Computed values

r2SCAN meta-GGA run on NaGaH3 (space group P21/c) finished: formation energy = -0.18 eV per atom
r2SCAN meta-GGA run on SbTeTh₂ (space group P4/mmm) finished: net magnetic moment = 0.00 μB per atom
r2SCAN meta-GGA run on Fe₃NNa₂O₄ (space group P2₁) finished: largest atomic moment = 3.51 μB, magnetisation = 0.00 T, lead of parallel spins over the best other order = -552.9 meV per magnetic atom
r2SCAN+rVV10 run on BeCa₂CrN₄ (space group I4̄) finished: net magnetic moment = 0.00 μB per atom
r2SCAN meta-GGA run on As₂O₆Rh (space group C2/m) finished: net magnetic moment = 0.00 μB per atom
r2SCAN meta-GGA run on CoGeN2 (space group Pna21) finished: density = 5.92 g/cm³, energy above competing phases = 18 meV/atom, cohesive energy = 4.63 eV/atom
DFT (PBE) run on TiV2Mo (space group Fm-3m) finished: volume = 14.8 Å³ per atom
DFT (PBE) run on MnFe2P6 (space group Pnnm) finished: formation energy = -0.53 eV per atom
r2SCAN meta-GGA run on AlC₆CuK₂ (space group Imma) finished: theoretical band gap = 3.10 eV
HSE06+D3 run on chalcopyrite AuInTe₂ finished: net magnetic moment = 0.00 μB per atom
HSEsol run on CsIn₂Te₄Tl (space group I422) finished: volume = 35.0 Å³ per atom
r2SCAN meta-GGA run on Al₂FeO₆V (space group R3) finished: volume = 9.2 Å³ per atom
r2SCAN+U run on Cl₆NaTl₂V (space group C2/m) finished: formation energy = -1.50 eV per atom
PBE+U run on Cr₂NbO₈Ti (space group Imm2) finished: formation energy = -2.70 eV per atom
r2SCANh run on TiO2 (space group C2/m) finished: formation energy = -3.33 eV per atom [lab value: TiO2 (rutile, P42/mnm): formation enthalpy -218 kcal/mol, or -3.15 eV/atom]
r2SCAN meta-GGA run on Na2TiF6 (space group P-31m) finished: net magnetic moment = 0.00 μB per atom
a learned potential, which relaxed it where DFT didn't run on ReFeBe4 (space group F-43m) finished: volume, as a learned potential alone relaxes it = 9.19 Å³ per atom, formation energy, as a learned potential alone relaxes it = -0.211 eV per atom, energy above rivals, as a learned potential alone relaxes it = 84 meV per atom
r2SCAN meta-GGA run on F₄Pb (space group I4₁/amd) finished: volume = 13.2 Å³ per atom [lab value: F4Pb (I4/mmm): volume 14.48 Å³/atom (diffraction)]
r2SCAN+rVV10 run on K₆Po₂Te (space group I4/mmm) finished: volume = 46.5 Å³ per atom
r2SCAN+U run on NiRuOF7 (space group C2/m) finished: density = 3.71 g/cm³, energy above competing phases = -11 meV/atom
DFT (PBEsol) run on CaCoSi (space group P4/nmm) finished: net magnetic moment = 0.00 μB per atom
r2SCAN meta-GGA run on N₃WY (space group R3c) finished: formation energy = -1.18 eV per atom
r2SCAN meta-GGA run on Sc6OsTe2 (space group P-62m) finished: bulk modulus = 74 GPa
HSE06 hybrid DFT run on TlTe (space group I4/mcm) finished: theoretical least direct gap = 0.87 eV, density = 8.02 g/cm³ [lab value: TlTe (tetragonal, I4/mcm): density 8.42 g/cm³]
DFT (PBE) run on Ba₂BiNdO₆ (space group P2₁/c) finished: density = 7.02 g/cm³, energy above competing phases = -62 meV/atom
r2SCAN meta-GGA run on PtSbSr (space group P6̄m2) finished: formation energy = -1.08 eV per atom
HSEsol run on KP₂S₇Sc (space group C2) finished: volume = 24.6 Å³ per atom
r2SCAN+U run on CoF₆KPd (space group P2/m) finished: density = 4.01 g/cm³, energy above competing phases = 68 meV/atom
r2SCAN+rVV10 run on Br₅Hg₂Tl (space group P2₁/m) finished: net magnetic moment = 0.00 μB per atom
HSE06 hybrid DFT run on Au₃K₃Sb₂ (space group R3̄m) finished: formation energy = -0.51 eV per atom
r2SCAN meta-GGA run on KCuSc2Se4 (space group R3m) finished: volume = 23.4 Å³ per atom
r2SCAN+D4 run on cubic NO2 (space group Im-3) finished: density = 2.01 g/cm³, energy above competing phases = -67 meV/atom [lab value: density 1.979 g/cm³ (solid, 78 K)]